Calculated properties

formula; symmetry; functional; remark; result; experimental value
Ti10GeSi5; I422; r²SCAN; -; "maximum on-site magnetic moment 0.31 μB; saturation magnetization 0.00 T; magnitude of the spin polarisation P at the Fermi energy 0.00 %; energy of the lowest non-ferromagnetic order relative to the ferromagnetic state -10 meV per magnetic atom"; -
tetragonal Cu₄Mn₁₃Al₁₁Te₃₂; P-4, tetragonal; r²SCAN; the magnetic order is undecided; "maximum on-site magnetic moment 4.38 μB; saturation magnetization 0.03 T; magnitude of the spin polarisation P at the Fermi energy 62 %; energy of the lowest non-ferromagnetic order relative to the ferromagnetic state -59 meV per magnetic atom"; -
cubic Sc₆Fe₁₆Ga₇Ge; Fm-3m, cubic; r²SCAN; -; "maximum on-site magnetic moment 2.87 μB; saturation magnetization 1.08 T; magnitude of the spin polarisation P at the Fermi energy 23 %; energy of the lowest non-ferromagnetic order relative to the ferromagnetic state 5 meV per magnetic atom"; -
cubic ErCoSb; F-43m, cubic; GGA-PBEsol; 4f moments left out; "maximum on-site magnetic moment 0.55 μB; saturation magnetization 0.13 T; magnitude of the spin polarisation P at the Fermi energy 50 %; energy of the lowest non-ferromagnetic order relative to the ferromagnetic state 6 meV per magnetic atom"; -
tetragonal CuNi₃O₄; I4/mmm, tetragonal; r²SCAN+U; -; "maximum on-site magnetic moment 1.66 μB; saturation magnetization 0.00 T; energy of the lowest non-ferromagnetic order relative to the ferromagnetic state -92 meV per magnetic atom"; -
trigonal NaCa₂; P-3m1, trigonal; r²SCAN; the magnetic order is undecided; "maximum on-site magnetic moment 0.05 μB; saturation magnetization 0.01 T; magnitude of the spin polarisation P at the Fermi energy 12 %; energy of the lowest non-ferromagnetic order relative to the ferromagnetic state 0.0 meV per magnetic atom"; -
tetragonal BaLa₅In₂; P4/mmm, tetragonal; r²SCAN; -; "maximum on-site magnetic moment 0.25 μB; saturation magnetization 0.01 T; magnitude of the spin polarisation P at the Fermi energy 4 %"; -
orthorhombic NbV₃O₈; Immm, orthorhombic; r²SCAN+U; -; "maximum on-site magnetic moment 1.42 μB; saturation magnetization 0.37 T; energy of the lowest non-ferromagnetic order relative to the ferromagnetic state 7 meV per magnetic atom"; -
trigonal Gd₂C; P-3m1, trigonal; r²SCAN; -; "maximum on-site magnetic moment 7.10 μB; saturation magnetization 2.62 T; magnitude of the spin polarisation P at the Fermi energy 84 %; energy of the lowest non-ferromagnetic order relative to the ferromagnetic state 90 meV per magnetic atom"; Gd2C (anti-CdCl2-type layered rhombohedral, R-3m): saturation moment per atom 5.2 μB (single crystal, 2 K, vibrating sample magnetometry)
monoclinic Mn₅Ti₃GeO₁₈; Cm, monoclinic; r²SCAN; -; "maximum on-site magnetic moment 2.52 μB; saturation magnetization 0.00 T; energy of the lowest non-ferromagnetic order relative to the ferromagnetic state -4 meV per magnetic atom"; -
tetragonal Mg₁₆Cr₃S₁₉; I4/mmm, tetragonal; r²SCAN; the magnetic order is undecided; "maximum on-site magnetic moment 3.49 μB; saturation magnetization 0.07 T; magnitude of the spin polarisation P at the Fermi energy 47 %; energy of the lowest non-ferromagnetic order relative to the ferromagnetic state -47 meV per magnetic atom"; -
γ2-Mn5Al8; R3m; r²SCAN; -; "maximum on-site magnetic moment 3.19 μB; saturation magnetization 0.00 T; magnitude of the spin polarisation P at the Fermi energy 0.00 %; energy of the lowest non-ferromagnetic order relative to the ferromagnetic state -30 meV per magnetic atom"; -